DFT results

DFT-r2SCAN run on Hf3O12Y4 (space group P-1) finished: theoretical E_gap = 5.13 eV
DFT-r2SCAN run on AlF4Rb (space group P4/mmm) finished: enthalpy of formation = -3.61 eV per atom
r²SCAN+rVV10 run on HfBrCl (space group P21/m) finished: enthalpy of formation = -1.55 eV per atom
r²SCAN+rVV10 run on Al4Cs3F21Rh2 (space group C222_1) finished: density = 4.25 g/cm³, cohesive energy = 4.78 eV per atom
DFT-r2SCAN run on LiMg2Pt (space group Fm-3m) finished: enthalpy of formation = -0.65 eV per atom
r²SCAN+rVV10 run on AuInO2 (space group P63/mmc) finished: enthalpy of formation = -1.20 eV per atom
DFT-HSE06 run on Li2MnVF6 (space group R3) finished: Heyd–Scuseria–Ernzerhof (HSE06) energy gap E_g = 3.94 eV
r²SCAN linear response, Monte Carlo run on CsFeO2 (space group Cc), transition: Curie finished: T_C (linear response) = 1048 K
DFT-r2SCAN run on Gd2Ir3Ga (space group R-3m) finished: density = 14.75 g/cm³, energy relative to the most stable decomposition products = 5 meV/atom, cohesive energy = 6.23 eV per atom, density of states at the Fermi level = 0.50 per eV per atom
DFT-r2SCAN run on AsBO4 (space group C222_1) finished: mean atomic volume = 11.1 Å³/atom [lab value: AsBO4 (P3121): volume = 10.25 Å³/atom (diffraction)]
DFT-r2SCAN run on Y2Co3Al (space group R-3m) finished: enthalpy of formation = -0.21 eV per atom
HSE06+D3 run on Po2TeY2 (space group R-3m) finished: mean atomic volume = 33.4 Å³/atom
DFT-r2SCAN run on O13Sb6 (space group Cm) finished: enthalpy of formation = -1.44 eV per atom [lab value: O13Sb6 (Fd-3m): formation enthalpy = -2806.8 kJ/mol (298 K)]
r²SCAN+rVV10 run on Ag3As2K3 (space group R-3m) finished: rigidity modulus = 14 GPa, Young's modulus (Y) = 35 GPa
DFT-r2SCAN run on Cu3O12Re4 (space group Im-3) finished: enthalpy of formation = -1.35 eV per atom
r²SCAN+rVV10 run on Br6Cs2CuIr (space group Fm-3m) finished: mean atomic volume = 28.0 Å³/atom
DFT-r2SCAN run on LiNiPd2 (space group Cmmm) finished: net magnetic moment μ = 0.28 μ_B/atom
DFT-PBE run on Hf6O9N2 (space group P1) finished: mean atomic volume = 12.5 Å³/atom
DFT-r2SCAN run on RhSi (space group P6_3/mmc) finished: enthalpy of formation = -0.66 eV per atom [lab value: RhSi (P213): formation enthalpy = -122.17 kJ/mol]
DFT-PBE run on MnBO3 (space group R-3) finished: density = 4.14 g/cm³, energy relative to the most stable decomposition products = 28 meV/atom, cohesive energy = 5.88 eV per atom
DFT-r2SCAN run on Gd4Ga2O (space group I4/mmm) finished: mean atomic volume = 23.9 Å³/atom
the learned potential PET-MAD, at its own relaxed structure and not DFT's run on PtC6BiTe (space group P3m1) finished: volume V after geometry optimisation with a machine-learned force field = 16.24 Å³/atom, formation energy from a machine learning potential at its own optimized geometries = -0.082 eV per atom, formation energy with respect to competing phases, with relaxations and energies from the same ML interatomic potential = 50 meV/atom
HSE06+D3 run on TlLuS2 (space group R-3m) finished: enthalpy of formation = -1.66 eV per atom
DFT-r2SCAN run on LuGaO3 (space group P63/mmc) finished: net magnetic moment μ = 0.00 μ_B/atom